Calculated properties

The (100) surface of SrBi4Nb2O11Te [Pmc21] was studied in r²SCAN (remark: may be polar), where its E$_{surf}$ equals 1.12 J m-2.

Within r²SCAN, Ba3 O10 Ru2 [P$\bar{1}$] is found to have an incompressibility of 75 GPa.

Within HSEsol, Ca1 O4 Sb2 [C2/m] is found to have a calculated smallest valence-to-conduction band separation at the same k-point of 4.05 eV, a mass per unit volume of 4.98 g/cc and a decomposition energy ΔE$_d$ (compound minus competing phases) of 19 meV atom⁻¹.

Within r²SCAN, tungsten phosphide [P$\bar{6}$m2] is found to have an enthalpy of formation of -0.43 eV/atom.

Ge1 Ni2 Ta3 [Fd$\bar{3}$m] was studied in r²SCAN, where its shear elastic modulus equals 60 GPa and its Young's modulus equals 164 GPa.

Cd4 Cu5 Mg1(110) [P4/mmm] was studied in r²SCAN, where its E$_{surf}$ equals 1.01 J m-2.

Within r²SCAN, As2 Hf1 Zr1 [R$\bar{3}$m] is found to have a volume of 20.0 Å3/atom.

Cd1 Cs2 Sn1 Te4 [I$\bar{4}$2m] (temperature: 300) was studied in Boltzmann equation in the hybrid HSE06, where its average lattice thermal conductivity at 300 K from the Boltzmann transport equation (HSE06) equals 0.60 W/mK, its κ$_L$ along the lowest-κ direction at 300 K (HSE06, BTE) equals 0.36 W/mK, its κ$_L$,max/κ$_L$,min at 300 K (HSE06, BTE) equals 3.06, its avg. phonon linewidth/frequency (300 K, BTE, HSE06) equals 3.73 % and its wave-like tunneling fraction of κ$_L$ at 300 K from the Boltzmann transport equation with HSE06 equals 12.31 %.

Within HSE06, SrTaNbO4 [Pmc21] is found to have a net magnetic moment μ of 0.00 μ_B/atom.

Within r²SCAN, with independent particles, Co2GaAl [Fm-3m] is found to have an Im(ñ) of the film at 193 nm of 2.03, a refractive index n of the film at 193 nm of 2.86 and a thickness for OD 3 at 193 nm of 50 nm.

Within r²SCAN with the coupling to phonons, lithium aluminide [Pmma] (spin-orbit: if heavy) is found to have a r2SCAN electronic specific heat coefficient γ, including any spin-orbit correction of 1.11 mJ/(mol K²).

Within r²SCAN, B4 Ir1 Os2 Rh1 Sr1(101) [P2] is found to have an E$_{surf}$ of 1.86 J m-2.

Cr1 Ge2 Li6 Mg3 O12 [Pm] was studied in r²SCAN+U (remark: the magnetic order is undecided), where its largest site-resolved magnetic moment equals 1.54 Bohr magnetons, its saturation magnetization equals 0.09 T and its energetic preference for ferromagnetism over the lowest-lying alternative ordering equals 0.0 meV per magnetic atom.

silver isocyanate [P2$_1$/m] was studied in rev-vdW-DF2, where its volume equals 15.3 Å3/atom. Experimentally, AgOCN (P21/m) has a volume of 14.89 Å³/atom (diffraction).

Within r²SCAN+rVV10, rock-salt scandium antimonide [Fm$\bar{3}$m] is found to have an incompressibility of 73 GPa. In experiments on it, the bulk modulus is 58 GPa (powder, synchrotron X-ray diffraction under pressure).

Within Boltzmann equation in r²SCAN, Al1 F6 Ga1 [R$\bar{3}$] (temperature: 300) is found to have a Tr(κ$_L$)/3 (r2SCAN, T = 300 K) of 12.6 W/mK, a lattice contribution to the thermal conductivity along the least conducting axis at 300 K, calculated by solving the BTE with the r²SCAN functional of 11.09 W/mK, a highest-to-lowest directional ratio of lattice thermal conductivity κ$_l$ at 300 K obtained by solving the BTE with r2SCAN force constants of 1.41, an average phonon linewidth-to-frequency ratio at 300 K from the Boltzmann transport equation with r2SCAN of 1.45 % and a r2SCAN BTE coherent share of κ$_{lat}$ at 300 K of 2.87 %.

barium pyrocarbonate [Pc] (gap: HSE06, wavelength: 266, thickness: 500) was studied in r²SCAN, where its calculated Kane parameter E$_p$ for the transition across the lowest direct bandgap equals 0.01 eV.

Within r²SCAN, In3 Te4 [R$\bar{3}$m] is found to have a net transport spin polarization along the majority-spin direction of 0.00 %, a minimum plasma frequency over all directions of 1.94 eV, an intraband plasma frequency maximised over crystal directions of 3.69 eV, a bulk resistivity times mean free path, ρ$_{0λ}$ of 39.3 10⁻¹⁶ Ω m², a product of bulk resistivity and mean free path along the most favourable axis of 30.5 10⁻¹⁶ Ω m² and a resistivity times electron mean free path along the axis where the product is largest of 94.2 10⁻¹⁶ Ω m².

Within Boltzmann equation in the hybrid HSE06, Zn3H2Br4 [Fdd2] (temperature: 300) is found to have an avg. phonon linewidth/frequency (300 K, BTE, HSE06) of 9.73 %.

Within r²SCAN, Cu1 Ga1 Ge2 P4(111) [I$\bar{4}$2m] (remark: may be polar) is found to have an E$_{surf}$ of 1.03 J m-2.

Within HSE06, Be3 P2 Se2 Si1 [P$\bar{4}$m2] is found to have a calculated smallest valence-to-conduction band separation at the same k-point of 2.08 eV and a calculated E$_{gap}$ with SO coupling of 2.00 eV.

Sc4Hf2Si6O19N2 [C2/m] was studied in derived from first-order quasi-harmonic phonons in HSE06 (with r²SCAN's k-mesh correction), where its thermoelastic relaxation strength at 300 K (HSE06) equals 1.16 parts per thousand.

Cu1 Hg1 In1 Te4 Zn1 [I$\bar{4}$] was studied in HSE06, where its calculated band gap equals 0.99 eV.

Within DD-RSH-CAM with spin-orbit coupling, O3 Rh1 Sc1 [R3c] is found to have a calculated band gap of 3.56 eV.

Within r²SCAN+rVV10, HgBeTe2 [Pmc21] is found to have a volume of 27.9 Å3/atom.

Ge1 O4 Ti1 [Cmmm] was studied in HSE06, where its enthalpy of formation equals -2.43 eV/atom.

Within r²SCAN, Cs4 Pt3 S5 [R$\bar{3}$] is found to have a net magnetic moment μ of 0.00 μ_B/atom.

Within HSE06, germania [Pbcn] is found to have a net magnetic moment μ of 0.00 μ_B/atom.

Within r²SCAN, Ba1 H6 Ru2 [Fd$\bar{3}$m] is found to have a volume of 9.6 Å3/atom.

Ba2 Bi1 Hg1 O6 [Fm$\bar{3}$m] was studied in r²SCAN+rVV10, where its ħω_p,a equals 3.38 eV, its Drude plasma frequency for E ∥ b equals 3.38 eV, its plasma frequency ω$_p$ along c equals 3.38 eV and its intraband plasma frequency maximised over crystal directions equals 3.38 eV.

Cd2 In1 N4 Ta1 [I$\bar{4}$] was studied in HSE06, where its net magnetic moment μ equals 0.00 μ_B/atom.

Within Meep, on r²SCAN+U with the gap of HSE06, Ta6V3O11 [P-3m1] is found to have an extinction ratio of the wire grid at 365 nm of 25.1 dB and a wire-grid transmittance T at λ = 365 nm of 66 %.